Simulation summary

When Re2Al (space group I4/mmm) is calculated with r2SCAN, corrected for spin-orbit coupling, the energy of formation is -0.27 eV per atom. In experiments on KBr (Fm-3m), the formation enthalpy is -394 kJ/mol, or -2.04 eV/atom (298 K). We ran PBE0 on rock-salt potassium bromide and found that its energy of formation is -1.91 eV per atom. When Cr3C2 (Pnma) is measured, the shear modulus is 182 GPa (polycrystal, ultrasonic interferometry), the Young's modulus is 400 GPa (orthorhombic, approximate value) and the Poisson's ratio is 0.28. When chrome carbide (Cr3C2) (space group Pnma) is calculated with revTPSS, the isotropic shear modulus is 191 GPa, the isotropic Young's modulus is 483 GPa, the isotropic Poisson's ratio is 0.267, the elastic constant C11 is 527 GPa, the elastic constant C12 is 238 GPa and the elastic constant C13 is 244 GPa. Experiment gives TiO2 (P42/mnm) a smallest direct gap of 3.2 eV (rutile). We ran DD-RSH-CAM on rutile TiO2 (space group P42/mnm) (on the r2SCAN structure) and found that its calculated least direct gap is 4.05 eV. In the lab, NiTa2O6 (P42/mnm) shows an ordered moment of 1.6 μB (for Ni, 1.5 K, neutron powder diffraction). When trirutile-type nickel tantalate is calculated with AM05, the spin moment of Ni is 1.50 μB. When Dy-211 (BaDy2CuO5) is calculated with RPBE, the electronic permittivity is 6.19. We ran rev-vdW-DF2 on Lu5Sn3 (space group P63/mcm) and found that its volume is 25.9 Å³ per atom. Measurements on PrAs (Fm-3m) find a formation enthalpy of -73.4 kcal/mol (NaCl structure). We ran rev-vdW-DF2 on rock-salt praseodymium arsenide and found that its energy of formation is -1.55 eV per atom. We ran PBE0 on B2 cobalt aluminide (space group Pm-3m) and found that its spin moment of Co is 1.33 μB. In experiments on Ti3SiC2 (P63/mmc), the bulk modulus is 190 GPa. When alpha-titanium silicon carbide is calculated with PBE+D3, the bulk modulus is 199 GPa. In experiments on V2AlC (P63/mmc), the longitudinal speed of sound is 7.989 km/s (polycrystal, ultrasonic speeds of sound), the transverse speed of sound is 4913 m/s (211 MAX phase) and the Debye temperature is 696 K (polycrystal, from elastic constants, ultrasonic speeds of sound). We ran vdW-DF2 on vanadium aluminum carbide MAX phase (space group P63/mmc) and found that its longitudinal speed of sound is 8.10 km/s, its transverse speed of sound is 4.96 km/s and its Debye temperature is 701 K. Experiment gives Sc (P63/mmc) a = 3.31, c = 5.28 Å (hexagonal). When hcp scandium is calculated with r2SCAN0, the lattice constant a is 3.290 Å and the lattice constant c is 5.355 Å. Experimentally, B4C (R-3m) has a formation enthalpy of -17.1 kcal/mol, or -0.148 eV/atom (298 K). When boron carbide (B4C) (space group Cm) is calculated with BLYP, the energy of formation is -0.12 eV per atom. We ran B3LYP on NaVSi2O6 (space group C2/c) and found that its energy of formation is -2.88 eV per atom. When CuSO4 (space group Pnma) is calculated with GGA-PBEsol (remark: in its own antiferromagnetic order), the net moment is 0.00 μB per atom. We ran RPBE on Pb4(BO3)2(SO4) (space group P21/c) and found that its lattice constant a is 7.443 Å, its lattice constant b is 16.221 Å, its lattice constant c is 10.088 Å and its cell angle β is 109.80 degrees. Experimentally, LuFe2 (Fd-3m) has a = 7.217 Å (MgCu2 type). We ran GGA-PBEsol on C15 LuFe2 and found that its lattice constant a is 7.004 Å. When Ag (Fm-3m) is measured, the bulk modulus is 103.6 GPa (fcc, 298 K). We ran revTPSS on Ag (space group Fm-3m) and found that its bulk modulus is 124 GPa. Measurements on Ba2ZrS4 (I4/mmm) find a = 4.854, c = 15.911 Å (single crystal, 100 K, single-crystal X-ray diffraction). We ran HSEsol on K2NiF4-type Ba2ZrS4 and found that its lattice constant a is 4.927 Å and its lattice constant c is 15.602 Å. We ran HSE on potassium triniobate (KNb3O8) (space group Cmcm) (remark: the highest polar mode's) and found that its TO phonon at Γ is 1022 cm⁻¹. When Tl2Te3 (C2/c) is measured, the formation enthalpy is -90.2 kJ/mol (at 298 K, by electromotive force measurements). We ran HSE on Tl2Te3 (space group Cc) and found that its energy of formation is -0.20 eV per atom. Measurements on Co2FeSi (Fm-3m) find a = 5.64 Å (bulk). We ran GGA-PBEsol on Co2FeSi (space group Fm-3m) and found that its lattice constant a is 5.552 Å. We ran PBEsol, at 300 K with vibrations, on the crystal relaxed again in that on W5B21 (space group P63/m) and found that its volume is 8.5 Å³ per atom. As measured, Gd3Ga5O12 (Ia-3d) has a volume of 11.87 Å³/atom (diffraction). When Gd3Ga5O12 (space group Ia-3d) is calculated with r2SCAN0, the volume is 11.7 Å³ per atom.